Q: What does GGA-PBEsol give for As4 Ba1 Ca1 Mg4 (space group No. 10)?
A: The formation energy per atom is -0.93 eV per atom.

Q: What does r2SCAN meta-GGA give for kappa-aluminum oxide (+2.4% equibiaxial strain in (010))?
A: The lattice parameter a is 4.950 Å, the b-axis length is 8.161 Å, the c is 9.146 Å, the volumetric mass density is 3.666 g/cm3, the mean NN distance is 1.808 Å and the minimum first-shell coordination distance d<sub>min</sub> of Al is 1.756 Å.
In the lab, Al2O3 (Pna21) shows a = 4.834, b = 8.31, c = 8.935 Å (diffraction, on the paper's own axes). In the lab, unstrained Al2O3 (κ, Pna21) shows a density of 3.72 g/cm³.

Q: What does GGA-PBEsol give for Cd1 Hg1 Se1 Te1 (space group No. 160) (ε_[0001] = -0.5%, uniaxial)?
A: The E<sub>strain</sub> is 0.155 meV per atom and the σ<sub>uniaxial</sub> (tensile > 0) is -0.271 GPa.

Q: What does GGA-PBEsol give for V1 W3 (space group No. 65) (+2.4% equibiaxial strain in (010))?
A: The N(E) within ~0.2 eV of E<sub>F</sub> is 0.476 states/eV per atom, the average Fermi velocity is 6.055 10⁵ m/s, the E<sub>strain</sub> is 22.69 meV per atom and the avg. in-plane stress (+ = tension) is 9.883 GPa.